{"compound": "In2Ga2AlP5", "space_group": "R3m", "method": "PBEsol", "cell parameter a [Å]": 3.973, "c-axis length [Å]": 48.78, "mass density [g cm⁻³]": 4.116, "mean nearest-neighbour (NN) spacing [Å]": 2.391}
{"compound": "Pb4C3Ge", "space_group": "#38", "method": "WC", "density of states within about 0.2 eV of the Fermi energy [states/eV per atom]": 0.192}
{"compound": "AlCuAsCl", "space_group": "#160", "method": "PBE+D3(BJ)", "remark": "doubtful", "density of states within about 0.2 eV of the Fermi energy [states/eV per atom]": 0.176, "average band velocity magnitude at E_F [10⁵ m/s]": 8.172}
{"compound": "ZrHf2S6", "space_group": "#12", "system": "biaxially strained by +1% in the (001) plane", "method": "PBE+D3(BJ)", "d_max from Hf to its first coordination shell [Å]": 2.545, "ε_⊥ (normal to the (001) plane) [%]": -0.398}
{"compound": "LiAg3O2", "space_group": "R-3m", "method": "r2SCAN+D3(BJ)-ATM", "remark": "without LO-TO splitting", "maximum zone-center phonon frequency (no LO-TO splitting) [cm-1]": 830}
{"compound": "NdLaO3", "space_group": "#156", "method": "SevenNet-l3i5 (machine-learned potential)", "mean atomic volume [Å3/atom]": 16.1}
{"compound": "Cu2O", "space_group": "#224", "system": "under uniaxial strain of +3% in the [111] direction, other dimensions fixed", "method": "GW (G0W0 from LDA)", "calculated lowest direct bandgap [eV]": 1.296, "measured": "unstrained Cu2O (Pn-3m): band gap = 2.1 eV (298 K)"}
{"compound": "NbLiO3", "space_group": "#14", "system": "-1.5% strain applied along the [100] axis", "method": "r2SCAN+rVV10", "calculated electronic band gap [eV]": 3.83, "measured": "unstrained NbLiO3 (R3c): band gap = 4.0 eV (approximate)"}
{"compound": "Ru4GeSi3", "space_group": "R3", "method": "PET-OMat-S (machine-learned potential)", "bulk modulus [GPa]": 187}
{"compound": "SnAl2", "space_group": "#139", "method": "r²SCAN", "mean atomic volume [Å3/atom]": 20.0}
{"compound": "ordered NbW0.5Mo0.5S4", "space_group": "#25", "system": "(010) plane strained biaxially by +2%, remaining dimensions unchanged", "method": "r2SCAN+D3(BJ)", "density of states within about 0.4 eV of the Fermi energy [states/eV per atom]": 0.386, "strain-induced change in total energy [meV atom⁻¹]": 12.69, "average in-plane stress (σ_xx + σ_yy)/2 (tensile > 0) [GPa]": 5.145}
{"compound": "ordered Cd0.4Hg0.4Zn0.2Se", "space_group": "#44", "method": "LDA", "bulk modulus [GPa]": 63}
{"compound": "ordered Sn2.5Ge0.5C2", "space_group": "#160", "system": "at p = 2.5 GPa", "method": "PBEsol", "density of states within about 0.2 eV of the Fermi energy [states/eV per atom]": 0.180}
{"compound": "rhombohedral graphite (C)", "space_group": "R-3m", "system": "+2% biaxial strain in the (0001) plane, other dimensions held", "method": "rev-vdW-DF2", "strain-induced change in total energy [meV atom⁻¹]": 24.66, "average in-plane stress (σ_xx + σ_yy)/2 (tensile > 0) [GPa]": 22.63}
{"compound": "AlIrRuTi", "space_group": "#99", "system": "biaxially strained by +2.4% in the (110) plane", "method": "PBEsol", "mean atomic volume [Å3/atom]": 14.2}
{"compound": "Al2LuScO6", "space_group": "#164", "method": "rSCAN", "m_h* (harmonic average over directions) [m_e]": 1.108}
{"compound": "ZrS2", "space_group": "Pca21", "system": "-1.5% uniaxial strain along [100]", "method": "GFN1-xTB (tight binding)", "remark": "doubtful", "average electron effective mass [m_e]": 2.72}
{"compound": "HfAl2CaO6", "space_group": "#44", "system": "+1.2% strain applied along the [100] axis", "method": "PBEsol", "m_h* (harmonic average over directions) [m_e]": 1.201, "strain-induced change in total energy [meV atom⁻¹]": 1.136, "uniaxial stress σ (positive in tension) [GPa]": 3.364}
{"compound": "GeSSe", "system": "sheet", "method": "PBEsol", "mean nearest-neighbour (NN) spacing [Å]": 2.464, "distance between the outermost atomic planes [Å]": 2.905, "cell parameter a [Å]": 3.479, "average of the 6 shortest interatomic distances from the Ge site [Å]": 2.480}
{"compound": "ordered W0.5Mo0.5S2", "space_group": "#6", "method": "PBE+D3(BJ)", "low-frequency dielectric constant": 12.5}
{"compound": "Sn2Cu3Ni3", "space_group": "#187", "system": "sheared by +3% between the [11-20] and [1-100] axes", "method": "PBEsol", "mean nearest-neighbour (NN) spacing [Å]": 2.554, "shortest Sn–neighbor distance in the first coordination shell [Å]": 2.638, "d_max from Sn to its first coordination shell [Å]": 2.710}
{"compound": "Ir3Mn3La2Ge4", "space_group": "#10", "system": "biaxially strained by -1.5% in the (001) plane", "method": "PBEsol", "d_max from Ge to its first coordination shell [Å]": 2.537, "ε_⊥ (normal to the (001) plane) [%]": 1.189}
{"compound": "SnZnS2", "space_group": "P4mm", "method": "rev-vdW-DF2", "density of states within about 0.2 eV of the Fermi energy [states/eV per atom]": 0.179, "average band velocity magnitude at E_F [10⁵ m/s]": 4.180}
{"compound": "V3S2", "space_group": "#155", "method": "PBE", "density of states within about 0.2 eV of the Fermi energy [states/eV per atom]": 1.227, "polycrystalline shear modulus in the Voigt-Reuss-Hill approximation [GPa]": 37.82, "E_VRH [GPa]": 104.6, "second-order elastic constant C11 [GPa]": 173.0, "second-order elastic constant C12 [GPa]": 119.0, "second-order elastic constant C13 [GPa]": 132.2}
{"compound": "SbNbC2", "system": "freestanding sheet, uniaxial strain of +2.4% in the sheet plane, transverse to the shortest primitive vector", "method": "PBE", "average electron effective mass [m_e]": 0.27}
{"compound": "YScN2", "space_group": "#12", "method": "TPSS", "remark": "doubtful: it includes the strain energy of another functional's geometry", "enthalpy of formation [eV/atom]": -1.86}
{"compound": "GeSi3", "space_group": "P3m1", "system": "+2% biaxial strain in the (10-10) plane", "method": "PBE", "calculated electronic band gap [eV]": 0.21}
{"compound": "Ta2Cd2O7", "space_group": "#227", "method": "SevenNet-l3i5 (machine-learned potential)", "mean atomic volume [Å3/atom]": 13.2, "measured": "volume = 12.71 Å³/atom (diffraction)"}
{"compound": "MgZnO2", "space_group": "Imma", "method": "PBE", "remark": "doubtful: it includes the strain energy of another functional's geometry", "enthalpy of formation [eV/atom]": -1.90}
{"compound": "NbScSr2O6", "space_group": "#38", "system": "biaxially strained by -3% in the (010) plane", "method": "WC", "strain-induced change in total energy [meV atom⁻¹]": 23.69, "average in-plane stress (σ_xx + σ_yy)/2 (tensile > 0) [GPa]": -9.897}
{"compound": "GaScCu2O4", "space_group": "#164", "method": "AM05+U", "second-order elastic constant C13 [GPa]": 99.30, "second-order elastic constant C33 [GPa]": 422.0, "second-order elastic constant C44 [GPa]": 20.18, "Poisson's ratio (Voigt–Reuss–Hill average)": 0.354, "isotropic aggregate V_P [km/s]": 6.264, "isotropic aggregate V_S [km/s]": 2.978}
{"compound": "NiAs-type CrTe", "system": "under uniaxial strain of +2% in the [11-20] direction, other dimensions fixed", "method": "r²SCAN", "net magnetic moment μ [μB/atom]": 2.00, "measured": "unstrained CrTe (P63/mmc): saturation moment per atom = 1.25 μB (0 K)"}